Simulation summary

## IrSi3As3 (space group Cm)
DFT-HSE06 results
theoretical least direct gap: 2.06 eV
theoretical band gap with spin-orbit coupling: 1.54 eV
density: 6.48 g/cm³
energy above competing phases: -19 meV/atom
measured: smallest direct gap 1.55 eV (powder, diffuse reflectance), band gap 1.2 eV (powder, diffuse reflectance)

## KHTe<sub>2</sub>O<sub>6</sub>F<sub>2</sub> (space group P1, no. 1)
DFT-HSE06 results
theoretical least direct gap: 4.63 eV
theoretical band gap with spin-orbit coupling: 4.48 eV

## ordered Mg<sub>0.5</sub>Zn<sub>0.5</sub>F<sub>2</sub> (space group Cmmm, no. 65)
DFT-HSE06 results
theoretical least direct gap: 7.62 eV

## half-Heusler FeTiTe
DFT-HSE06 results
theoretical least direct gap: 2.63 eV
theoretical band gap with spin-orbit coupling: 2.01 eV

## AlNbI<sub>8</sub> (space group Cmcm, no. 63)
DFT-HSE06 results
theoretical least direct gap: 1.55 eV
theoretical band gap with spin-orbit coupling: 1.40 eV

## BiAsS4 (space group P4/n)
HSE06+D3 results
theoretical least direct gap: 2.26 eV
density: 4.92 g/cm³
energy above competing phases: 140 meV/atom

## Cs<sub>2</sub>Y<sub>2</sub>OF<sub>6</sub> (space group Immm, no. 71)
DFT-HSE06 results
theoretical least direct gap: 6.04 eV
theoretical band gap with spin-orbit coupling: 5.76 eV
density: 4.14 g/cm³
energy above competing phases: 90 meV/atom

## wurtzite-derived Zn<sub>2</sub>SbN<sub>3</sub>
DFT-HSE06 results
theoretical least direct gap: 1.53 eV
theoretical band gap with spin-orbit coupling: 1.53 eV
measured: Zn2SbN3 (alloy, P63mc): band gap 1.55 eV (film, 4.25 K, near-band-edge photoluminescence)

## Sn2GeO6 (space group P321)
DFT-HSE06 results
theoretical least direct gap: 3.46 eV
theoretical band gap with spin-orbit coupling: 3.46 eV
density: 6.86 g/cm³
energy above competing phases: 13 meV/atom

## Mg6V2O9 (space group R-3)
DFT-HSE06 results
theoretical least direct gap: 2.94 eV

## NaRhO3 (space group R-3)
DFT-r2SCAN results
theoretical least direct gap: 0.27 eV

## monoclinic LaTaO4 (space group P21/c)
DFT-HSE06 results
theoretical least direct gap: 5.16 eV

## RbAl<sub>2</sub>Hf<sub>2</sub>N<sub>5</sub> (space group P-3m1, no. 164)
DFT-HSE06 results
theoretical least direct gap: 2.63 eV

## Cs<sub>2</sub>Rb<sub>2</sub>Ge<sub>4</sub>Ta<sub>2</sub>O<sub>15</sub> (space group C2, no. 5)
DFT-HSE06 results
theoretical least direct gap: 5.08 eV

## Na<sub>3</sub>Cd<sub>2</sub>SbO<sub>6</sub> (space group C2/m, no. 12)
DFT-HSE06 results
theoretical least direct gap: 3.28 eV

## Rb<sub>3</sub>NdSb<sub>2</sub>O<sub>6</sub> (space group P-3m1, no. 164)
DFT-HSE06 results
remark: 4f levels left out
theoretical least direct gap: 4.22 eV

## K3SnBS5 (space group P21/m)
r²SCAN+rVV10 results
theoretical least direct gap: 2.56 eV

## NiSc<sub>2</sub>RuTe<sub>2</sub> (space group I-42d, no. 122)
DFT-HSE06 results
theoretical least direct gap: 1.04 eV
theoretical band gap with spin-orbit coupling: 0.67 eV

## VW<sub>6</sub>O<sub>12</sub> (space group R-3, no. 148)
DFT-HSE06 results
theoretical least direct gap: 1.03 eV

## Lu2Si2O7 (space group P41212)
DFT-HSE06 results
theoretical least direct gap: 7.14 eV
theoretical band gap with spin-orbit coupling: 7.02 eV
measured: Lu2Si2O7 (C2/m): optical gap 7.15 eV (10 K, exciton peak in synchrotron VUV luminescence excitation)

## PrAlO<sub>3</sub> (space group I4/mcm, no. 140)
DFT-HSE06 results
remark: 4f levels left out
theoretical least direct gap: 4.64 eV
theoretical band gap with spin-orbit coupling: 4.63 eV

## CsAlTe<sub>2</sub> (space group C2/c, no. 15)
DFT-HSE06 results
theoretical least direct gap: 2.87 eV

## Zn<sub>2</sub>As<sub>2</sub>O<sub>7</sub> (space group P-3, no. 147)
DFT-HSE06 results
theoretical least direct gap: 2.71 eV
theoretical band gap with spin-orbit coupling: 2.48 eV

## LaB<sub>5</sub>C<sub>3</sub>NH<sub>3</sub> (space group Cm, no. 8)
DFT-HSE06 results
theoretical least direct gap: 1.86 eV
theoretical band gap with spin-orbit coupling: 1.18 eV
density: 3.42 g/cm³
energy above competing phases: 104 meV/atom

## CaHgO<sub>2</sub> (space group R-3m, no. 166)
DFT-HSE06 results
theoretical least direct gap: 4.21 eV

## Ba<sub>2</sub>CaTeO<sub>6</sub> (space group Fm-3m, no. 225)
DFT-HSE06 results
theoretical least direct gap: 5.22 eV

## SrAg2GeS4 (space group I222)
HSE06+D3 results
theoretical least direct gap: 1.73 eV
density: 4.88 g/cm³
measured: SrAg2GeS4 (tetragonal, I-42m): density 4.688 g/cm³ (calculated from X-ray cell)

## MgBeGe<sub>2</sub>As<sub>4</sub> (space group I-4, no. 82)
DFT-HSE06 results
theoretical least direct gap: 1.51 eV
theoretical band gap with spin-orbit coupling: 1.16 eV
density: 4.48 g/cm³
energy above competing phases: 46 meV/atom

## Sr<sub>3</sub>NiNb<sub>2</sub>O<sub>9</sub> (space group P-3c1, no. 165)
DFT-HSE06 results
theoretical least direct gap: 4.17 eV

## LiCaGaAsS (space group R-3m, no. 166)
DFT-HSE06 results
theoretical least direct gap: 1.58 eV
theoretical band gap with spin-orbit coupling: 1.56 eV

## Sr3(AsO4)2 (space group R-3m)
DFT-r2SCAN results
theoretical least direct gap: 5.10 eV

## Li<sub>2</sub>ScHfN<sub>3</sub> (space group P2<sub>1</sub>/m, no. 11)
DFT-HSE06 results
theoretical least direct gap: 2.47 eV
theoretical band gap with spin-orbit coupling: 2.32 eV